When EuVO4 in I41/amd is calculated with B3LYP, the calculated band gap is 3.24 eV.
Experiment gives NiI2 (R-3m) an ordered moment of 1.6 μB (for Ni, at 4.2 K). We ran BLYP on CdCl2-type NiI2 in R-3m (remark: it relaxed far from the starting structure) and found that its spin moment of Ni is 1.29 μB.
When Be2C (Fm-3m) is measured, the Young's modulus is 313.81 GPa (293 K) and the Poisson's ratio is 0.1. We ran HSE06+D3 on diberyllium carbide in Fm-3m and found that its isotropic shear modulus is 270 GPa, its isotropic Young's modulus is 578 GPa, its isotropic Poisson's ratio is 0.0709, its elastic constant C11 is 643 GPa, its elastic constant C12 is 15.1 GPa and its elastic constant C13 is 15.1 GPa.
We ran rVV10 on barium manganese tetrafluoride in Cmc21 (remark: in its own antiferromagnetic order) and found that its net magnetic moment is 0.00 μB per atom.
When Sm (R-3m) is measured, a = 3.621, c = 26.25 Å. We ran rVV10 on alpha-Sm in R-3m and found that its lattice constant a is 3.659 Å and its lattice constant c is 26.423 Å.
We ran PBE+D3 on NaV2O4 in C2/c and found that its longitudinal speed of sound is 6.05 km/s, its transverse speed of sound is 3.34 km/s and its Debye temperature is 444 K.
We ran r2SCAN+D4 on barium manganese trioxide in P63mc (remark: in its own antiferromagnetic order) and found that its net magnetic moment is 0.00 μB per atom.
Measurements on KCu3S2 (C2/m) find a band gap of 1.46 eV (powder, UV-vis absorption). We ran r2SCAN-L on KCu3S2 in C2/m and found that its calculated band gap is 0.64 eV.
In the lab, Cr3Si (Pm-3n) shows a = 4.555 Å (A15). When trichromium silicide in Pm-3n is calculated with rVV10, the lattice constant a is 4.528 Å.
In the lab, Mg2Pb (Fm-3m) shows a C44 of 30.9 GPa. We ran GGA-PBEsol on antifluorite dimagnesium plumbide and found that its elastic constant C33 is 67.5 GPa, its elastic constant C44 is 28.3 GPa and its elastic constant C66 is 28.3 GPa.
When LaRh (Cmcm) is measured, the formation enthalpy is -113 kJ/mol (298 K, high temperature calorimetry). When LaRh in Cmcm is calculated with PET-OMat (a learned potential that was trained on PBE), at its own relaxed structure and not DFT's, the formation energy is -0.72 eV per atom.
In experiments on Cs3Bi2Br9 (P-3m1), the band gap is 2.5 eV. When Cs3Bi2Br9 in P-3m1 (on the r2SCAN+rVV10 structure) is calculated with PBEsol with ACBN0's U's, the calculated band gap is 3.25 eV.
Measurements on ReCl3 (R-3m) find a formation enthalpy of -789 kJ/mol for Re3Cl9 (hexagonal, 298 K). We ran r2SCAN+D4 on trirhenium nonachloride in R-3m and found that its formation energy is -0.91 eV per atom.
Measurements on Cu2ZnSnS4 (I-4) find a formation enthalpy of -467.6 kJ/mol, or -0.6058 eV/atom. We ran LAK on kesterite-type copper zinc tin sulphide and found that its formation energy is -0.63 eV per atom.
Measurements on RbCl (Fm-3m) find a refractive index of 1.493 (cubic, at 589 nm, 298 K). We ran GGA-PBEsol on rock-salt rubidium chloride in Fm-3m (using the r2SCAN-rVV10 relaxed structure) (remark: on the structure from r²SCAN+rVV10, of the electrons alone, at long wavelengths) and found that its refractive index is 1.55 and its birefringence is 0.000.
When chromic sulphate in R-3 is calculated with optB88-vdW, the spin moment of Cr is 2.37 μB.
Experimentally, HoNiSb (F-43m) has a band gap of 0.15 eV (thermal activation gap). When half-Heusler HoNiSb (r2SCAN-optimized structure) is calculated with LC-ωPBE (remark: 4f levels left out), the calculated band gap is 4.00 eV.
When zircon-type LuVO4 in I41/amd is calculated with r²SCAN (remark: the highest of several in any direction), the LO phonon at Γ is 972 cm⁻¹.
When silicon(IV) iodide in Pa-3 is calculated with r²SCAN, the calculated band gap is 3.24 eV.
In experiments on Mg2Sn (Fm-3m), the bulk modulus is 41.3 GPa (single crystal, from measured single-crystal elastic constants). When antifluorite dimagnesium stannide is calculated with r²SCAN, the bulk modulus is 47 GPa.
When hexagonal chromium(I) hydride in P63/mmc is calculated with revPBE, the elastic constant C33 is 454 GPa, the elastic constant C44 is 184 GPa and the elastic constant C66 is 129 GPa.
Experimentally, LuFe2 (Fd-3m) has a saturation moment per atom of 0.99 μB (C15). We ran revPBE+D3 on cubic Laves phase LuFe2 and found that its net magnetic moment is 0.97 μB per atom.
When K2PdSe10 in Pbam is calculated with PBE0, the lattice constant a is 8.594 Å, the lattice constant b is 16.894 Å and the lattice constant c is 11.187 Å.
We ran revPBE on chalcopyrite copper thiogallate (remark: the highest of several in any direction) and found that its LO phonon at Γ is 357 cm⁻¹.
We ran r2SCAN0 on high-temperature Ru2Ge3 and found that its formation energy is -0.52 eV per atom.
We ran MS2 on BaMn2P2 in I4/mmm (remark: in its own antiferromagnetic order) and found that its net magnetic moment is 0.00 μB per atom.
We ran HSE06 on calciotantite (CaTa4O11) and found that its formation energy is -3.06 eV per atom.
When KSbSe2 in P-1 is calculated with rev-vdW-DF2, the lattice constant a is 6.447 Å, the lattice constant b is 6.428 Å, the lattice constant c is 12.488 Å, the cell angle α is 99.02 degrees, the cell angle β is 99.05 degrees and the cell angle γ is 102.61 degrees.
As measured, LiInTe2 (I-42d) has a band gap of 1.5 eV (tetragonal, direct). When chalcopyrite lithium indium ditelluride (using the r2SCAN-rVV10 relaxed structure) is calculated with CAM-B3LYP, the calculated least direct gap is 4.73 eV.
In the lab, PtPb (P63/mmc) shows a formation enthalpy of -69 kJ/mol (give or take 0.034, by direct synthesis calorimetry). We ran LAK on PtPb in P63/mmc and found that its formation energy is -0.24 eV per atom.
We ran r2SCAN+rVV10, corrected for spin-orbit coupling on Bi2CdS4 in C2/m and found that its formation energy is -0.46 eV per atom.
Experimentally, InN (P63mc) has a formation enthalpy of -21 kJ/mol, or -0.109 eV/atom (wurtzite, 298 K). We ran revPBE on indium mononitride and found that its formation energy is 0.23 eV per atom.